{"compound": "Ni3Sb", "space_group": "Pm-3m, #221", "experiment": "Ni3Sb (Pmmn): volume 13.02 Å³/atom (diffraction)", "method": "TPSS", "cell volume per atom [Å^3/atom]": 12.6}
{"compound": "Ti8Mo2NiPt", "space_group": "I4/mmm, #139", "system": "+1.5% (100) biaxial strain", "method": "DFT-HSE06", "cell volume per atom [Å^3/atom]": 15.7}
{"compound": "ordered CdSe0.5Te0.5", "space_group": "R3m, #160", "method": "ωB97X", "calculated minimum direct energy gap [eV]": 4.962}
{"compound": "MnPd7", "space_group": "Fm-3m, #225", "method": "DFT-r2SCAN", "remark": "not the ground state", "density [g/cm³]": 11.12, "avg. NN distance r_NN [Å]": 2.764, "a [Å]": 7.817, "mean Pd-site bond distance (CN = 12) [Å]": 2.764}
{"compound": "InGa2As3", "space_group": "C222", "system": "on the lattice of InGa2P3", "method": "DFT-HSE06", "calculated minimum direct energy gap [eV]": 1.587}
{"compound": "CoPtNiAl3", "space_group": "P4mm, #99", "method": "rSCAN", "remark": "doubtful: it includes the strain energy of another functional's geometry", "formation energy per atom [eV per atom]": -0.73}
{"compound": "Pb2SnS3", "space_group": "Immm, #71", "system": "biaxially strained by +1.5% in the (010) plane, cell otherwise fixed", "method": "DFT-HSE06", "calculated minimum direct energy gap [eV]": 0.497, "strain energy E_s [meV per atom]": 5.348, "average of the two in-plane principal stresses (tension taken as positive) [GPa]": 2.106}
{"compound": "Heusler MnCo2Sb", "space_group": "Fm-3m", "method": "LDA (VWN)", "electronic density of states near the Fermi level (within about 0.2 eV) [states/eV per atom]": 0.904, "average Fermi velocity [10⁵ m/s]": 2.417, "near-E_F spin polarization [%]": -47.06, "maximum site-projected spin moment [Bohr magnetons]": 3.349}
{"compound": "LaGaSe2", "space_group": "Pmn21, #31", "method": "HISS", "isotropic aggregate V_S [km/s]": 2.510, "Debye temperature from elastic constants [K]": 283.8}
{"compound": "Mg3ZnGe2O8", "space_group": "P-3m1", "method": "PET-OMat-S+D3(BJ) (machine-learned potential)", "c44 [GPa]": 56.41, "VRH Poisson's ratio": 0.324, "aggregate compressional wave velocity V_P [km/s]": 6.407, "isotropic aggregate V_S [km/s]": 3.273, "Debye temperature from elastic constants [K]": 488.9}
{"compound": "RbBrF2", "space_group": "P63/mmc", "system": "+1% biaxial strain in the (0001) plane", "method": "DFT-HSE06", "cell volume per atom [Å^3/atom]": 28.2}
{"compound": "RuSn2", "space_group": "I4/mcm, #140", "method": "HISS", "calculated E_gap [eV]": 0.00}